Calculated properties

PBE+D3(BJ) predicts that Al4Se3S [R3m] has a theoretical E$_g$ of 1.20 eV.
LDA+U predicts that CdSnO2 [P4mm] has a theoretical minimum vertical band gap of 1.051 eV.
DFT-r2SCAN predicts that a nanosheet of GeBi$_2$Te$_4$ has an IP of 5.40 eV.
PET-OMat-S (machine-learned potential) predicts that SnSiGe2 [P3m1] (-1.6% biaxial strain in the (0001) plane) has a V/N of 25.2 Å³ per atom.
SevenNet-l3i5 (machine-learned potential) predicts that TaNbP$_2$ [Imm2, orthorhombic] (+0.8% isotropic strain within the (001) plane) (remark: without LO-TO splitting) has a maximum zone-center phonon frequency (no LO-TO splitting) of 323 cm^-1.
DFT-PBEsol predicts that Ni2InSb [P21] (at 12 GPa) has a mean density of states in a window of roughly ±0.2 eV centred on E$_F$ of 0.405 states/eV per atom.
SCAN predicts that SnSi5 [I-4m2] (-3.6% uniaxial strain along [100], other dimensions held) (remark: doubtful: so small a gap may close between the k-points) has a theoretical E$_g$ of 0.08 eV.
DFT-PBE gives NiAs-type PtSb a V/N of 21.4 Å³ per atom. As measured, PtSb (P63/mmc) has a volume of 20.10 Å³/atom (diffraction).
MACE-MPA-0 (machine-learned potential) predicts that K2NiF4-type Ca2GeO4 [I4/mmm] has a formation enthalpy of -2.60 eV/atom.
DFT-HSE06 predicts that Ba2ZrTiO6 [Amm2] has a theoretical E$_g$ of 4.25 eV. In the lab, Ba2ZrTiO6 (alloy, Pm-3m) shows a band gap of 3.3 eV (diffuse reflectance).
DFT-PBEsol predicts that BaCaW$_2$O$_8$ [I$\bar{4}$, tetragonal] (remark: doubtful) has an effective mass of electrons of 2.01 m_0.
AM05 predicts that InAgO [P4/mmm, tetragonal] has a mean density of states in a window of roughly ±0.2 eV centred on E$_F$ of 0.184 states/eV per atom and a mean magnitude of the group velocity on the Fermi surface of 6.456 10⁵ m/s.
CHGNet 0.3.0 (machine-learned potential) predicts that Ti3C2Si [P63/mmc] (+3% biaxial strain in the (0001) plane) has a V/N of 12.4 Å³ per atom. As measured, unstrained Ti3C2Si (P63/mmc) has a volume of 11.96 Å³/atom (diffraction).
PET-OMat-S (machine-learned potential) predicts that InBSb2 [P3m1] (remark: without LO-TO splitting) has a maximum zone-center phonon frequency (no LO-TO splitting) of 486 cm^-1.
DFT-PBE predicts that InGaTe$_2$H$_2$ [Pmm2, orthorhombic] (remark: doubtful: it includes the strain energy of another functional's geometry) has a formation enthalpy of 0.18 eV/atom.
PBE+U gives NbTaO$_4$ [Cmmm, orthorhombic] a mean density of states in a window of roughly ±0.2 eV centred on E$_F$ of 0.506 states/eV per atom.
mBJ predicts that Ag2CO3 [C2/m] has an effective mass of electrons of 0.63 m_0.
rev-vdW-DF2 predicts that Zn4SnSiO8 [I-4] (remark: doubtful: it includes the strain energy of another functional's geometry) has a formation enthalpy of -1.83 eV/atom.
DFT-PBEsol gives Pb$_3$C$_2$Ge [P3m1, trigonal] a mean density of states in a window of roughly ±0.2 eV centred on E$_F$ of 0.242 states/eV per atom.
DFT-r2SCAN predicts that rock salt lanthanum monotelluride has a mean density of states in a window of roughly ±0.2 eV centred on E$_F$ of 0.685 states/eV per atom, a mean magnitude of the group velocity on the Fermi surface of 6.584 10⁵ m/s, an isotropic shear modulus μ (Hill approximation) of 23.02 GPa, a Hill Young's modulus E$_H$ of 60.98 GPa, an elastic tensor component C$_{11}$ of 144.7 GPa and an elastic tensor component C$_{12}$ of 14.59 GPa.
rigid-ion Morse (force field) predicts that titanium orthosilicate [I4$_1$md, tetragonal] (remark: without LO-TO splitting) has a maximum zone-center phonon frequency (no LO-TO splitting) of 983 cm^-1.
PW91 gives a nanosheet of Cu$_2$WS$_2$Se$_2$ (biaxially strained in plane by -1.6%) a hole eff. mass (directional harmonic avg.) of 0.503 m_0.
GW (G0W0@PBE) predicts that Sc$_2$O$_2$Se [I4/mmm, tetragonal] (under an applied pressure of 6 GPa) has a theoretical E$_g$ of 2.65 eV.
DFT-r2SCAN predicts that Y$_3$Fe$_5$GeO$_{14}$ [P3, trigonal] has a highest spin moment of any atom of 4.040 μ_B.
GW (G0W0@PBE) gives magnesium titanate [P4mm, tetragonal] a theoretical minimum vertical band gap of 5.041 eV. When MgTiO3 (R-3) is measured, the band gap is 3.7 eV (298 K).
DFT-PBE gives MgZnO$_2$ [R$\bar{3}$m, rhombohedral] (+1.5% equibiaxial strain in (0001), other strain components zero) a theoretical E$_g$ of 2.27 eV. In experiments on MgZnO2 (alloy, P63mc), the band gap is 4.5 eV (film).
DFT-PBE predicts that CdSnNSb [P3m1, trigonal] has a density ρ of 5.935 g/cc, a mean NN distance of 2.340 angstrom, a cell parameter a of 4.104 angstrom, a length of lattice vector c of 7.037 angstrom and an average Sn-site bond length (first coordination sphere) of 2.071 angstrom.
DFT-r2SCAN gives cubic La2O3 [Ia-3] (remark: without LO-TO splitting) a maximum zone-center phonon frequency (no LO-TO splitting) of 512 cm^-1. When La2O3 (P-3m1) is measured, the highest zone-centre phonon is 408 cm⁻¹ (single crystal, Raman spectroscopy).
DFT-PBEsol predicts that Ga$_3$P$_2$Sb [I$\bar{4}$m2, tetragonal] has an isotropic shear modulus μ (Hill approximation) of 42.60 GPa, a Hill Young's modulus E$_H$ of 106.5 GPa, an elastic tensor component C$_{11}$ of 137.7 GPa, an elastic tensor component C$_{12}$ of 24.93 GPa and an elastic tensor component C$_{13}$ of 50.46 GPa.
PBE+D3(BJ) predicts that Ga$_4$TeSe$_2$S [R3m, rhombohedral] (+2.4% isotropic strain within the (0001) plane) has an out-of-plane strain ε$_⊥$ for the (0001) orientation of -1.737 %.
r2SCAN+rVV10 predicts that GeSiO$_4$ [P6$_3$mc, hexagonal] (remark: doubtful) has a hole eff. mass (directional harmonic avg.) of 1.841 m_0.
PBE+D3(BJ) predicts that SbB$_7$N$_8$ [Imm2, orthorhombic] has a mean density of states in a window of roughly ±0.4 eV centred on E$_F$ of 0.138 states/eV per atom.